{"formula": "TmAu3", "sg": "Pmmn", "xc": "revPBE", "formation energy [eV/atom]": -0.72}
{"formula": "xenotime thulium phosphate", "xc": "vdW-DF2", "volume [Å³/atom]": 12.2, "experimental value": "volume 11.62 Å³/atom (diffraction)"}
{"formula": "KTaO3", "sg": "Pm-3m", "xc": "PBE0", "bulk modulus [GPa]": 213, "experimental value": "bulk modulus 230 GPa"}
{"formula": "honeycomb sodium iridate", "xc": "DFT (LDA)", "lattice constant a [Å]": 5.399, "lattice constant b [Å]": 9.305, "lattice constant c [Å]": 5.448, "cell angle β [degrees]": 109.62, "experimental value": "a = 5.43, b = 9.4, c = 5.61 Å (single crystal, single-crystal XRD, on the paper's own axes)"}
{"formula": "Ru₄PrP₁₂", "sg": "No. 204", "xc": "revPBE", "formation energy [eV/atom]": -0.64}
{"formula": "tantalum trichloride (TaCl₃)", "sg": "No. 12", "xc": "DFT-PBE", "volume [Å³/atom]": 27.4, "experimental value": "TaCl3 (Fd-3m): volume 41.17 Å³/atom (diffraction)"}
{"formula": "DyVO4", "sg": "I41/amd", "xc": "r2SCAN0", "remark": "4f levels left out", "calculated band gap [eV]": 5.68, "experimental value": "band gap 3.65 eV (powder, diffuse reflectance)"}
{"formula": "anosovite-type tantalum(V) nitride", "xc": "DFT-PBE", "calculated band gap [eV]": 1.24}
{"formula": "LaOs4Sb12", "sg": "Im-3", "xc": "PBE0", "formation energy [eV/atom]": -0.33}
{"formula": "spherocobaltite (cobalt carbonate)", "xc": "LAK, Reuss's bound, as under hydrostatic pressure", "bulk modulus [GPa]": 127, "experimental value": "bulk modulus 125 GPa (calcite structure, powder, 300 K, high-pressure energy-dispersive XRD)"}
{"formula": "beta-sodium disulfide", "sg": "No. 194", "xc": "DFT-HSE06", "lattice constant a [Å]": 4.486, "lattice constant c [Å]": 10.270, "experimental value": "a = 4.494, c = 10.228 Å (X-ray rotation and powder photographs)"}
{"formula": "AlSb", "sg": "F-43m", "xc": "r2SCAN+D3", "static dielectric constant": 11.4, "experimental value": "static permittivity 11 (zincblende)"}
{"formula": "pyrite-type NiSe2", "sg": "Pa-3", "xc": "r2SCAN0", "volume [Å³/atom]": 19.0, "experimental value": "volume 17.67 Å³/atom (diffraction)"}
{"formula": "CrBr3", "sg": "R-3", "xc": "rev-vdW-DF2", "magnetic moment [μB/atom]": 0.75, "experimental value": "saturation moment per atom 0.75 μB (extrapolated to 0 K)"}
{"formula": "C16 NiZr₂", "xc": "DFT-PBE", "volume [Å³/atom]": 18.5, "experimental value": "volume 18.47 Å³/atom (diffraction)"}
{"formula": "In₂EuAs₂", "sg": "No. 194", "xc": "r2SCAN0", "lattice constant a [Å]": 4.218, "lattice constant c [Å]": 17.998, "experimental value": "a = 4.207, c = 17.889 Å (90 K, diffraction)"}
{"formula": "chalcopyrite cadmium tin arsenide", "case": "using the HSE06-relaxed structure", "xc": "QSGW with the vertex", "calculated band gap [eV]": 0.26, "experimental value": "band gap 0.22 eV (polycrystal, 98% dense, thermal activation of high-temperature resistivity)"}
{"formula": "eskolaite (chromia)", "xc": "r2SCAN+rVV10", "volume [Å³/atom]": 9.6, "experimental value": "volume 9.64 Å³/atom (298 K, diffraction)"}
{"formula": "wurtzite copper hydride", "xc": "r2SCANh", "formation energy [eV/atom]": 0.08, "experimental value": "formation enthalpy 5.1 kcal/mol (298 K)"}
{"formula": "cubic yttrium oxide", "xc": "BLYP", "longitudinal speed of sound [km/s]": 6.68, "transverse speed of sound [km/s]": 3.60, "Debye temperature [K]": 479, "experimental value": "longitudinal speed of sound 6.66 km/s (cubic, polycrystal, 298 K, resonance), transverse speed of sound 3.609 km/s (cubic, polycrystal, 298 K, resonance), Debye temperature 465 K (cubic, single crystal)"}
{"formula": "pyrochlore Ta₂Sn₂O₇", "case": "at the r2SCAN geometry", "xc": "LC-ωPBE", "calculated band gap [eV]": 7.16}
{"formula": "dicalcium cuprate (Ca₂CuO₃)", "sg": "No. 71", "xc": "RPBE", "calculated least direct gap [eV]": 0.53}
{"formula": "In₂Li₂GeS₆", "sg": "No. 9", "xc": "optB88-vdW", "formation energy [eV/atom]": -0.84}
{"formula": "kyawthuite (bismuth antimonate)", "sg": "No. 15", "xc": "DFT-PBE", "static dielectric constant": 20.8, "experimental value": "static permittivity 20.1 (powder, dielectric measurement at 1 MHz)"}
{"formula": "V2AlC MAX phase", "sg": "P63/mmc", "xc": "HSE06+D3", "remark": "without LO-TO splitting", "highest zone-center phonon [cm-1]": 753}
{"formula": "Heusler AlHfNi₂", "sg": "No. 225", "xc": "DFT-r2SCAN", "volume [Å³/atom]": 13.8}
{"formula": "tetragonal thallium monosulfide", "sg": "No. 140", "case": "r2SCAN+rVV10 optimized structure", "xc": "evGW0", "calculated least direct gap [eV]": 1.90, "experimental value": "TlS (α-NaFeO2 type, R-3m): optical gap 1.0 eV (normal conditions, approximate, optical absorption)"}
{"formula": "mercurous fluoride (HgF)", "sg": "No. 139", "xc": "PET-OMATPES (a learned potential that was trained on r2SCAN), at its own relaxed structure and not DFT's", "formation energy [eV/atom]": -1.34, "experimental value": "formation enthalpy -485.34 kJ/mol for Hg2F2 (298 K)"}
{"formula": "rutile iron(II) fluoride", "sg": "No. 136", "xc": "BLYP", "formation energy [eV/atom]": -2.08, "experimental value": "formation enthalpy -706 kJ/mol (TiO2 type)"}
{"formula": "β-silver telluride", "sg": "No. 14", "xc": "PBE0", "lattice constant a [Å]": 8.053, "lattice constant b [Å]": 4.506, "lattice constant c [Å]": 9.065, "cell angle β [degrees]": 121.77, "experimental value": "a = 8.162, b = 4.467, c = 8.973 Å (monoclinic beta phase, P21/c setting, on the paper's own axes)"}
{"formula": "EuWO4", "sg": "I41/a", "xc": "DFT-r2SCAN", "cohesive energy [eV per atom]": 6.45}
{"formula": "tetragonal TlInTe2", "sg": "I4/mcm", "xc": "HSE06, corrected for spin-orbit coupling", "calculated band gap [eV]": 0.98, "experimental value": "band gap 0.86 eV (indirect)"}